MgO<sub>8</sub>PbPt<sub>6</sub> (Pm-3, no. 200) | MACE-MPA-0 (machine-learned potential) | B<sub>0</sub> 184 GPa
AgCo<sub>10</sub>Ni (P3m1, no. 156) | EAM (force field) | B<sub>0</sub> 169 GPa
WN (tungsten mononitride) (P6<sub>3</sub>/mmc, no. 194) | PET-OMat-S (machine-learned potential) | B<sub>0</sub> 382 GPa [experiment: WN (P-6m2): bulk modulus = 342 GPa (powder, hydrostatic volume compression)]
InNb<sub>2</sub>O<sub>8</sub>Sc (P2, no. 3) | MACE-MPA-0 (machine-learned potential) | B<sub>0</sub> 156 GPa
B<sub>2</sub>NP (P3m1, no. 156) | GFN1-xTB (tight binding) | B<sub>0</sub> 218 GPa
InAlO3 (Cm) | MACE-MPA-0+D3(BJ) (machine-learned potential) | B<sub>0</sub> 166 GPa
AsLi<sub>2</sub>S<sub>4</sub>Sc (C2/m, no. 12) | MACE-MPA-0 (machine-learned potential) | B<sub>0</sub> 58 GPa
B1 gallium(III) arsenide | PW91 | B<sub>0</sub> 73 GPa [experiment: GaAs (zincblende, F-43m): bulk modulus = 75.5 GPa (300 K)]
B2 RuAl (Pm-3m), on the lattice of RuGa | rev-vdW-DF2 | B<sub>0</sub> 183 GPa [experiment: unstrained RuAl (Pm-3m): bulk modulus = 208 GPa]
Cu<sub>2</sub>GaInO<sub>4</sub> (P-3m1, no. 164) | SevenNet-l3i5 (machine-learned potential) | B<sub>0</sub> 140 GPa
N<sub>2</sub>RuW (Cc, no. 9) | PET-OMat-S (machine-learned potential) | B<sub>0</sub> 217 GPa
Ba<sub>3</sub>Hf<sub>2</sub>O<sub>9</sub>Sn (P4/mmm, no. 123) | MACE-MPA-0 (machine-learned potential) | B<sub>0</sub> 149 GPa
zinc-blende ZnSe (F-43m, no. 216) | PET-OMat-S+D3(BJ) (machine-learned potential) | B<sub>0</sub> 63 GPa [experiment: bulk modulus = 60 GPa (zincblende)]
TaN (tantalum mononitride) (P-6m2, no. 187), using the WN cell parameters | PBEsol | B<sub>0</sub> 454 GPa [experiment: TaN (P-6m2): bulk modulus = 369 GPa (powder, synchrotron XRD in a diamond anvil cell to 41 GPa)]
wurtzite indium(III) phosphide (P6<sub>3</sub>mc, no. 186) | LDA | B<sub>0</sub> 71 GPa [experiment: InP (F-43m): bulk modulus = 71 GPa (from measured elastic constants)]
Hg<sub>4</sub>SSe<sub>2</sub>Te (P3m1, no. 156) | PBE | B<sub>0</sub> 41 GPa
CaO<sub>2</sub>SeZr (P4/mmm, no. 123) | MACE-MPA-0 (machine-learned potential) | B<sub>0</sub> 98 GPa
WTe2 (R3m) | rev-vdW-DF2 | B<sub>0</sub> 40 GPa
CoCu<sub>9</sub>Pt<sub>2</sub> (P4/mmm, no. 123) | EAM (force field) | B<sub>0</sub> 152 GPa
V (vanadium) (Im-3m, no. 229) | WC | B<sub>0</sub> 198 GPa [experiment: bulk modulus = 161.9 GPa (isothermal)]
ordered W<sub>0.5</sub>Mo<sub>0.5</sub>Te<sub>2</sub> (P-6m2, no. 187) | LDA | B<sub>0</sub> 46 GPa
Al<sub>3</sub>AsB<sub>2</sub>Sb<sub>4</sub> (Imm2, no. 44) | MACE-MPA-0 (machine-learned potential) | B<sub>0</sub> 65 GPa
PbRuO3 (Pm-3m), on the lattice of BaRuO3 | PET-OMat-S (machine-learned potential) | B<sub>0</sub> 132 GPa [experiment: unstrained PbRuO3 (orthorhombic perovskite Pbnm, Pnma): bulk modulus = 189.8 GPa (powder, 300 K, synchrotron XRD in diamond anvil cell)]
ZrS<sub>2</sub> (zirconium(IV) sulfide) (P-3m1, no. 164), pressurized to 3 GPa | GFN1-xTB (tight binding) (remark: doubtful: it relaxed to a cell whose proportions differ from the given one's by over 8%) | B<sub>0</sub> 59 GPa [experiment: ZrS2 (P-3m1): bulk modulus = 32.7 GPa (powder, synchrotron XRD without pressure medium)]
TiN (titanium mononitride) (Fm-3m, no. 225), using the TiC cell parameters | LDA | B<sub>0</sub> 249 GPa [experiment: unstrained TiN (Fm-3m): bulk modulus = 270 GPa (polycrystal, 298 K)]
ZnGeN<sub>2</sub> (zinc germanium nitride) (R-3m, no. 166) | PBE+D3 | B<sub>0</sub> 199 GPa
SbSeTh (P4/nmm, no. 129) | r2SCAN | B<sub>0</sub> 84 GPa
O<sub>3</sub>SrTa (Pm-3m, no. 221), using the BaTaO<sub>3</sub> cell parameters | MACE-MPA-0 (machine-learned potential) | B<sub>0</sub> 138 GPa
TaAs (I41md) | PBEsol | B<sub>0</sub> 191 GPa
rhombohedral Sb2Se3 (R-3m) | optB88-vdW | B<sub>0</sub> 40 GPa [experiment: Sb2Se3 (Pnma): bulk modulus = 30 GPa (powder, pressure-volume equation of state)]
Mn<sub>2</sub>NiZn (P4/mmm, no. 123) | MACE-MPA-0 (machine-learned potential) | B<sub>0</sub> 131 GPa
α′-Ag<sub>3</sub>In (Pm-3m, no. 221) | rVV10 | B<sub>0</sub> 78 GPa